Simulation summary

IrNiSi (space group P4/nmm); TPSS (remark: doubtful: it includes the strain energy of another functional's geometry); formation energy from the elements: -0.5 eV per atom
Co4ZnIn3 (space group P4/mmm); r²SCAN; electronic density of states near the Fermi level (within about 0.2 eV): 0.549 states/eV per atom; modulus of rigidity (Hill average): 76.74 GPa; E_VRH: 198.4 GPa; elastic modulus C11: 226.2 GPa; elastic modulus C12: 127.0 GPa; elastic modulus C13: 125.0 GPa
AlAu2GaSr (space group I-4m2), on the lattice of SrPt2GaAl; HSE; electronic density of states near the Fermi level (within about 0.2 eV): 0.422 states/eV per atom
In4Se4Sn (space group Pa-3); DFT-LDA; atomic volume: 28 A^3/atom
Ge4HfNi6 (space group P-6m2); HSE; formation energy from the elements: -0.4 eV per atom
WMn2Ni (space group P4/mmm); GGA-PBEsol; crystal density: 12.52 g/cm^3; average nearest-neighbour interatomic distance: 2.535 Å; lattice constant a: 3.638 Å; unit-cell parameter c: 3.532 Å; average nearest-neighbor distance at the 12-coordinate Mn site: 2.547 Å
B2Ir2Sr (space group Fddd); r²SCAN; lattice constant a: 6.067 Å; lattice parameter b: 9.436 Å; unit-cell parameter c: 10.74 Å; crystal density: 10.66 g/cm^3; average nearest-neighbour interatomic distance: 2.304 Å [measured: a = 6.027, b = 9.404, c = 10.723 Å (diffraction, on the paper's own axes)]
Al5Ti3V4Zr4 (space group I4mm); TM; electronic density of states near the Fermi level (within about 0.4 eV): 1.029 states/eV per atom